Simulation summary

- Ta₂NiMo₆ in C2/m, no. 12: HSE12s density of electronic states g(E) within roughly 0.2 eV on either side of the Fermi level 0.551 states/eV per atom
- IrTe6Br3 in R-3c, on the lattice of IrTe6I3: HSE06@PBE calculated electronic band gap 1.70 eV
- ordered Rb₀.₄Na₀.₆Br in C2/m, no. 12: PET-MAD-S 1.6+D3(BJ) (machine-learned potential) formation energy from the elements -2.03 eV per atom
- MoRu2 in C2/m, +2% uniaxial strain along [100]: DFT-r2SCAN a-axis length 10.17 Å, lattice constant b 2.715 Å, c-axis length 6.429 Å, mass per unit volume 11.52 g/cm3, mean nearest-neighbour distance 2.649 Å, minimum distance from Ru to its nearest neighbors 2.639 Å
- Ni₄PtAl₅ in P4/mmm, no. 123: PET-OMat-S (machine-learned potential) minimum optical phonon frequency ω_min at the Γ point (imaginary modes negative) 62.15 cm^-1
- alpha-Li₃Sb, ε_biax = +3.6% in the (0001) plane, all other strains zero: DFT (LDA) calculated electronic band gap 0.55 eV [experiment: Li3Sb (hexagonal, P63/mmc): band gap = 1.0 eV (n-type photocathode)]
- VCu₃ in P6₃/mmc, no. 194, fixed VPd₃ cell: DFT-r2SCAN elastic tensor component C13 26.64 GPa, elastic tensor component C33 126.3 GPa, elastic tensor component C44 28.94 GPa, maximum site-projected spin moment 2.412 μB, Poisson's ratio from the Hill-averaged bulk and shear moduli 0.298, longitudinal sound speed in the polycrystalline material 3.764 km s⁻¹
- Pb₂GeTe₄ in P2₁/m, no. 11: PET-OMat-S (machine-learned potential) (remark: without LO-TO splitting) ω_max(Γ) 221 cm^-1
- MgCd₅ZnTe₇ in R3m, no. 160: DFT-HSE06 calculated electronic band gap 1.65 eV
- In₃Al₂P₃Sb₂ in Imm2, no. 44, -0.5% uniaxial strain parallel to [100]: DFT-PBEsol volume 26.6 Å3/atom
- vacancy-ordered double perovskite Cs₂SnCl₆ in Fm3̄m, no. 225: DFT-r2SCAN Poisson's ratio from the Hill-averaged bulk and shear moduli 0.270, longitudinal sound speed in the polycrystalline material 2.421 km s⁻¹, aggregate shear-wave velocity VS 1.359 km s⁻¹, θD from the mean sound velocity 142.2 K
- Fe4Co3NiB4 in Amm2: vdW-DF-cx calculated electronic band gap 0.00 eV
- Sr2PtNiO6 in R-3: DFT-PBEsol volume 11.6 Å3/atom
- Hf₂CoIn in P4/mmm, no. 123, (001)-layered antiferromagnetic order: DFT-HSE06 net spin moment 0.00 μ_B/atom
- Ba₂IrO₄ in I4/mmm, no. 139, +2% (001) biaxial strain: DFT-r2SCAN a-axis length 4.090 Å, c-axis length 13.20 Å, mass per unit volume 7.987 g/cm3, mean nearest-neighbour distance 2.217 Å, minimum distance from Ba to its nearest neighbors 2.647 Å, maximum distance from Ba to its first-shell neighbors 2.895 Å [experiment: unstrained Ba2IrO4 (K2NiF4-type layered perovskite, tetragonal, I4/mmm): a = 4.03, c = 13.333 Å]
- Zr4FeN2 in Cmcm, spins ferromagnetic: DFT-r2SCAN net spin moment 0.11 μ_B/atom
- BeMg2SeTe2 in Imm2: DFT-HSE06 volume 27.1 Å3/atom
- Pb2Si5C4Ge3 in R3m, at 1 GPa: DFT-PBEsol density of electronic states g(E) within roughly 0.4 eV on either side of the Fermi level 0.230 states/eV per atom
- Ta₃W₃Ru₂ in Immm, no. 71: MACE-MPA-0 (machine-learned potential) volume 16.2 Å3/atom
- PdTiNi2Ge2 in P-6m2: rVV10 formation energy from the elements -0.17 eV per atom
- Sc4IrCo in P4/mmm: DFT (LDA) net spin moment 0.06 μ_B/atom
- Ba2CdAs2 in Ibam: DFT-r2SCAN calculated electronic band gap 1.00 eV
- Nb₃ZnIn₂ in P4/mmm, no. 123, fixed Zr₃ZnIn₂ cell: SG4 (remark: doubtful) density of electronic states g(E) within roughly 0.2 eV on either side of the Fermi level 0.485 states/eV per atom
- Sn₆Ge₅Si in P3m1, no. 156: DFT-HSE06 density of electronic states g(E) within roughly 0.4 eV on either side of the Fermi level 0.103 states/eV per atom
- MnPd in P4/mmm, no. 123: DFT-HSE06 (remark: not the ground state) net spin moment 2.42 μ_B/atom
- AgRu2Al3In in Amm2, +3.6% biaxial strain in the (001) plane: DFT-PBEsol density of electronic states g(E) within roughly 0.4 eV on either side of the Fermi level 0.463 states/eV per atom, E_strained − E_unstrained 22.27 meV/atom, average in-plane normal stress (+ tensile, − compressive) 6.508 GPa
- MnPd4 in P-1, +1% uniaxial strain along [010], other dimensions held: PBEsol+DMFT largest screened d-shell local moment in the paramagnetic phase 4.155 μB, max. instantaneous d moment 4.226 μB
- Cd₃HgSSe₃ in Pm, no. 6: PET-OMAD-S (machine-learned potential) (remark: without LO-TO splitting) ω_max(Γ) 257 cm^-1
- Li2CaPbCl6 in R3, +1.5% uniaxial strain along [0001]: PBE0 calculated minimum direct band gap 6.020 eV
- LaPtSi₂ in Cmcm, no. 63: WC density of electronic states g(E) within roughly 0.2 eV on either side of the Fermi level 0.361 states/eV per atom
- ordered In₀.₁₂₅Al₀.₈₇₅As in Pmm2, no. 25: SCAN calculated minimum direct band gap 1.618 eV
- HfSn₂Te₆ in C2/m, no. 12, -0.5% uniaxial strain parallel to [001]: r²SCAN+D3(BJ) (remark: doubtful) density of electronic states g(E) within roughly 0.2 eV on either side of the Fermi level 0.421 states/eV per atom